Task: estimate the DFT-HSE06 result for spinel CdIn$_2$Se$_4$ (remark: doubtful: the step to a band edge, which was taken from another method's bands, may not hold here).
Answer: calculated minimum direct band gap 1.058 eV
Experimentally, CdIn2Se4 (pseudocubic, P-42m) has a smallest direct gap of 1.72 eV (300 K, optical).

Q: What does DFT-HSE06 give for Hf$_3$LaLiO$_9$Pb (space group P3m1)?
A: The calculated minimum direct band gap is 5.390 eV.

Q: What does PBE0@PBE give for GaIn$_3$Se$_3$Te (space group Pm) (-2.25% biaxial strain in the (001) plane, other dimensions held)?
A: The calculated minimum direct band gap is 1.913 eV.

Task: estimate the r2SCAN+D3(BJ) result for CuPt-ordered AsGa$_2$P (+0.75% biaxial strain in the (11-20) plane).
Answer: calculated minimum direct band gap 1.411 eV
In the lab, GaP0.5As0.5 (alloy, F-43m) shows a smallest direct gap of 2.04 eV (polycrystal, 1e+17 carriers per cm³, 300 K, electroreflectance).

Task: estimate the DFT-PBE result for Ba2Sn (space group Pnma) (+3% uniaxial strain along [001]) (remark: doubtful: the gap is so narrow that the bands may be crossed or inverted).
Answer: calculated minimum direct band gap 0.021 eV

Task: estimate the PBE0@PBE result for TlSbTe2 (space group R-3m).
Answer: calculated minimum direct band gap 0.815 eV

Task: estimate the DFT-PBEsol result for La$_3$NbO$_7$ (space group Cmcm) (+2.4% uniaxial strain along [100], other dimensions held).
Answer: calculated minimum direct band gap 3.118 eV

Q: What does PBE+D3 give for H$_2$PRb$_5$ (space group P4/mmm)?
A: The calculated minimum direct band gap is 0.356 eV.

Q: What does DFT-HSE06 give for Ba$_2$O$_6$TiZr (space group P4/mmm) (at 16 GPa)?
A: The calculated minimum direct band gap is 3.987 eV.

Q: What does HSE06@PBE give for 4H-CSi (space group P6$_3$mc) (started as P63mc)?
A: The calculated minimum direct band gap is 4.409 eV.
Measurements on CSi (3C, F-43m) find a smallest direct gap of 6.0 eV (298 K).

Task: estimate the optB88-vdW result for HfO$_4$Zr (space group P-4m2) (+1.6% uniaxial strain along [001]).
Answer: calculated minimum direct band gap 4.333 eV

Task: estimate the HSEsol result for CuF2 (space group Pbca) (+0.5% uniaxial strain along [100]).
Answer: calculated minimum direct band gap 4.814 eV and highest spin moment of any atom 0.807 μ_B
Measurements on unstrained CuF2 (monoclinic distorted rutile, P21/c) find an ordered moment of 0.75 μB (for Cu, neutron powder diffraction).

Q: What does HSE06@PBE give for BeSe (space group F-43m) (on the lattice of BeS)?
A: The calculated minimum direct band gap is 5.975 eV.
In experiments on unstrained BeSe (zincblende, F-43m), the smallest direct gap is 5.5 eV (direct gap at zone centre).

Q: What does DFT-PBE give for a sheet of BiSbSe3 (+1.2% biaxial strain in its plane)?
A: The calculated minimum direct band gap is 1.022 eV.

Task: estimate the DFT-PBE result for GeO$_6$S$_2$ (space group P2$_1$/c).
Answer: calculated minimum direct band gap 3.042 eV

Q: What does DFT-PBE give for Al$_2$InN$_4$Y (space group Pm)?
A: The calculated minimum direct band gap is 1.637 eV.